rhodium ditelluride [Pa-3] (spin-orbit: if heavy) was studied in Eliashberg theory (on r2SCAN's linear response, with PBEsol's spin-orbit correction), where its isotropic Migdal–Eliashberg critical temperature equals 3.8 K, its r2SCAN superconducting critical temperature from the anisotropic Eliashberg equations with any spin–orbit coupling (SOC) correction applied equals 4.7 K, its electron-phonon mass enhancement parameter λ equals 0.72, its ω_log (r2SCAN, with any SOC correction) equals 12.3 meV, its r2SCAN electronic specific heat coefficient γ, including any spin-orbit correction equals 7.97 mJ/(mol K²) and its clean-limit London penetration depth (r2SCAN, with any spin-orbit correction) equals 68 nm. When RhTe2 (Pa-3) is measured, the superconducting temperature is 1.51 K (C2).
Within Eliashberg theory (on r2SCAN's linear response, with PBEsol's spin-orbit correction), ZrHfN2 [R-3m] (spin-orbit: if heavy) is found to have an isotropic Migdal–Eliashberg critical temperature of 12.8 K, a r2SCAN superconducting critical temperature from the anisotropic Eliashberg equations with any spin–orbit coupling (SOC) correction applied of 13.5 K, an electron-phonon mass enhancement parameter λ of 0.88, an ω_log (r2SCAN, with any SOC correction) of 25.8 meV, a r2SCAN electronic specific heat coefficient γ, including any spin-orbit correction of 5.49 mJ/(mol K²) and a clean-limit London penetration depth (r2SCAN, with any spin-orbit correction) of 35 nm.
KC6 [P6/mmm] (spin-orbit: if heavy) was studied in isotropic Eliashberg theory in r2SCAN, where its isotropic Migdal–Eliashberg critical temperature equals 6.7 K. In the lab, KC6 (phase not stated) shows a superconducting temperature of 1.5 K (intercalated under pressure).
Within isotropic Eliashberg theory in r2SCAN, Ti8C2N [C2/m] is found to have an isotropic Migdal–Eliashberg critical temperature of 0.3 K.
Within isotropic Eliashberg theory in PBEsol, ordered CaTa0.75Nb0.25N2 [R-3m] is found to have an isotropic Migdal–Eliashberg critical temperature of 11.9 K.
Within isotropic Eliashberg theory in PBEsol, Li3BO [R-3m] is found to have an isotropic Migdal–Eliashberg critical temperature of 3.1 K.
Within isotropic Eliashberg theory in r2SCAN, Bi3Sr [Pm-3m] is found to have an isotropic Migdal–Eliashberg critical temperature of 4.8 K. In the lab, it shows a superconducting temperature of 5.62 K (L1_2).
Within isotropic Eliashberg theory in r2SCAN, Pd3NiSi4 [P21/m] is found to have an isotropic Migdal–Eliashberg critical temperature of 0.0 K.
Nb6Zr [R-3] was studied in isotropic Eliashberg theory in r2SCAN, where its isotropic Migdal–Eliashberg critical temperature equals 19.4 K. Measurements on Nb6Zr (phase not stated) find a superconducting temperature of 10.8 K.
Within Eliashberg theory (on r2SCAN's linear response, with PBEsol's spin-orbit correction), ReMo4Si3 [I4/mcm] (spin-orbit: if heavy) is found to have an isotropic Migdal–Eliashberg critical temperature of 6.4 K, a r2SCAN superconducting critical temperature from the anisotropic Eliashberg equations with any spin–orbit coupling (SOC) correction applied of 6.8 K, an electron-phonon mass enhancement parameter λ of 0.73, an ω_log (r2SCAN, with any SOC correction) of 19.5 meV, a r2SCAN electronic specific heat coefficient γ, including any spin-orbit correction of 21.75 mJ/(mol K²) and a clean-limit London penetration depth (r2SCAN, with any spin-orbit correction) of 83 nm.
Within isotropic Eliashberg theory in r2SCAN, Be4CoSi [F-43m] (spin-orbit: if heavy) is found to have an isotropic Migdal–Eliashberg critical temperature of 0.1 K.
CrSi2-type niobium digermanide was studied in isotropic Eliashberg theory in r2SCAN, where its isotropic Migdal–Eliashberg critical temperature equals 7.1 K. As measured, it has a superconducting temperature of 2 K (roughly, by heat capacity, on a single crystal).
Within isotropic Eliashberg theory in r2SCAN, BeCuSi [F-43m] (spin-orbit: if heavy) is found to have an isotropic Migdal–Eliashberg critical temperature of 3.5 K.
Within isotropic Eliashberg theory in r2SCAN, Zr3Sc5N8 [R-3m] is found to have an isotropic Migdal–Eliashberg critical temperature of 0.4 K.
Within isotropic Eliashberg theory in r2SCAN, Ni2ZrAl [Fm-3m] is found to have an isotropic Migdal–Eliashberg critical temperature of 6.3 K.
IrLuSi3 [I4mm] (spin-orbit: if heavy) was studied in Eliashberg theory (on r2SCAN's linear response, with PBEsol's spin-orbit correction), where its isotropic Migdal–Eliashberg critical temperature equals 0.6 K, its r2SCAN superconducting critical temperature from the anisotropic Eliashberg equations with any spin–orbit coupling (SOC) correction applied equals 0.6 K, its electron-phonon mass enhancement parameter λ equals 0.44, its ω_log (r2SCAN, with any SOC correction) equals 17.1 meV, its r2SCAN electronic specific heat coefficient γ, including any spin-orbit correction equals 3.90 mJ/(mol K²) and its clean-limit London penetration depth (r2SCAN, with any spin-orbit correction) equals 58 nm.
Within isotropic Eliashberg theory in r2SCAN, TiV2C3 [Immm] (spin-orbit: if heavy) is found to have an isotropic Migdal–Eliashberg critical temperature of 9.0 K.
Within isotropic Eliashberg theory in r2SCAN, Mg3B5C [Cmmm] is found to have an isotropic Migdal–Eliashberg critical temperature of 1.9 K.
V6GeAs [Pm-3] (spin-orbit: if heavy) was studied in isotropic Eliashberg theory in r2SCAN, where its isotropic Migdal–Eliashberg critical temperature equals 13.9 K.
Within isotropic Eliashberg theory in r2SCAN, Li2CuSi [F-43m] (spin-orbit: if heavy) is found to have an isotropic Migdal–Eliashberg critical temperature of 0.0 K.